First-principles data

cubic CaTiF6 (Fm-3m, no. 225) by PBE0 → cell volume per atom 17.6 Å³ per atom; vs observed: CaTiF6 (R-3m): volume 16.99 Å³/atom (diffraction)
RaIrF6 (R-3) by DFT (r2SCAN) → cell volume per atom 15.1 Å³ per atom
orthorhombic NaCaBiCl6 (Imm2, no. 44) by r2SCAN+rVV10 → cell volume per atom 25.0 Å³ per atom
monoclinic Ca2MnOsO6 (P2_1/c, no. 14) by r2SCAN+U → cell volume per atom 11.4 Å³ per atom
orthorhombic NaCu2O2 (Pnma, no. 62) by DFT (r2SCAN) → cell volume per atom 11.8 Å³ per atom
orthorhombic ScBeSi3 (Cmmm, no. 65) by DFT (PBE) → cell volume per atom 15.2 Å³ per atom
Li3BeO(PO4) (Pna21) by DFT (r2SCAN) → cell volume per atom 8.9 Å³ per atom
tetragonal BaSrScTaO6 (I-4, no. 82) by hybrid DFT (HSE06) → cell volume per atom 13.5 Å³ per atom
rhombohedral Sr2AsCl (R-3m, no. 166) by HSEsol → cell volume per atom 30.3 Å³ per atom
tetragonal Cs2PdBr6 (I4/mmm, no. 139) by optB86b-vdW → cell volume per atom 32.5 Å³ per atom
B33 ZrCo, non-spin-polarized by DFT (r2SCAN) → cell volume per atom 16.0 Å³ per atom; vs observed: ZrCo (Pm-3m): volume 16.09 Å³/atom (diffraction)
cubic LiLuZrPt (F-43m, no. 216) by DFT (r2SCAN) → cell volume per atom 19.3 Å³ per atom
NaAu5 (P6/mmm) by DFT (r2SCAN) → cell volume per atom 20.5 Å³ per atom
MnB2O4 (Pbcn) by r2SCAN+U → cell volume per atom 10.2 Å³ per atom
Nb2I5Br3 (P1) by r2SCAN+rVV10 → cell volume per atom 34.0 Å³ per atom
tetragonal Fe3Ni4Sb4 (I-42m, no. 121) by DFT (r2SCAN) → cell volume per atom 17.7 Å³ per atom
orthorhombic NaAg3O2 (Ibam, no. 72) by r2SCAN+rVV10 → cell volume per atom 15.5 Å³ per atom; vs observed: volume 16.00 Å³/atom (diffraction)
hexagonal Cs3NiS3 (P6_3/m, no. 176) by DFT (r2SCAN) → cell volume per atom 40.8 Å³ per atom
half-Heusler LiMgN by DFT (r2SCAN) → cell volume per atom 10.2 Å³ per atom
monoclinic Sr2CoRuO6 (C2/m, no. 12) by r2SCAN+U → cell volume per atom 12.3 Å³ per atom
tetragonal K4Nb(CN)8 (I-4, no. 82) by DFT (r2SCAN) → cell volume per atom 18.9 Å³ per atom
Pb2PtO6 (Pnnm), no spin by DFT (r2SCAN) → cell volume per atom 14.3 Å³ per atom
YFeI (P-3m1) by r2SCAN+rVV10 → cell volume per atom 26.3 Å³ per atom
hexagonal TlMo3Se3 (P6_3/m, no. 176) by DFT (PBEsol) → cell volume per atom 21.9 Å³ per atom
orthorhombic TeO2 (Fdd2, no. 43) by r2SCAN+rVV10 → cell volume per atom 15.4 Å³ per atom; vs observed: TeO2 (P41212): volume 14.66 Å³/atom (diffraction)
orthorhombic K4MgZnSn2 (Pmma, no. 51) by DFT (r2SCAN) → cell volume per atom 37.4 Å³ per atom
hexagonal Zr5AuSb3 (P6_3/mcm, no. 193) by DFT (r2SCAN) → cell volume per atom 21.6 Å³ per atom
orthorhombic RaAl2Te4 (Cccm, no. 66) by DFT (r2SCAN) → cell volume per atom 37.8 Å³ per atom
hexagonal VCrC2 (P6_3/mmc, no. 194) by DFT (r2SCAN) → cell volume per atom 8.7 Å³ per atom
defect chalcopyrite HgAl2Se4 (I-4, no. 82) by HSEsol → cell volume per atom 25.1 Å³ per atom; vs observed: volume 24.99 Å³/atom (diffraction)
orthorhombic Ce2Ni7Al3 (Cmmm, no. 65) by DFT (r2SCAN) → cell volume per atom 14.5 Å³ per atom
Cs4Si5 (I4) by DFT (r2SCAN) → cell volume per atom 39.9 Å³ per atom